DFT results

compound & space group & theory & energy of formation [eV per atom] & experiment \\
\hline
cristobalite-type PON & #24 & DFT-r2SCAN & -1.28 & PON (alloy, I-42d): formation enthalpy = -371.7 kJ/mol, or -1.284 eV/atom (298 K, high-temperature solution calorimetry in sodium molybdate melt) \\
monoclinic ScNaAs2O7 & #5 & DFT-r2SCAN & -2.12 & - \\
tetragonal CrSmO4 & #98 & r2SCAN+U & -2.78 & - \\
hexagonal CaAl9ZrO18B & #176 & DFT-r2SCAN & -3.33 & - \\
Rb2NiF6 & Fm-3m & r2SCAN+U & -2.42 & - \\
rhombohedral SnAg4P10 & #160 & DFT-r2SCAN & -0.07 & - \\
monoclinic Gd3La13O24 & #5 & DFT-r2SCAN & -3.68 & - \\
monoclinic TiZr2Pb3O9 & #8 & DFT-r2SCAN & -2.65 & - \\
orthorhombic In2BaTe4 & #66 & r2SCAN+rVV10 & -0.96 & - \\
monoclinic Ti3Bi4O12 & #7 & DFT-r2SCAN & -2.29 & - \\
tetragonal SnZnP2 & #115 & DFT-r2SCAN & -0.27 & SnZnP2 (I-42d): formation enthalpy = -86.6 kJ/mol \\
AgCu(SO4)2 & C2/m & DFT-r2SCAN & -1.10 & - \\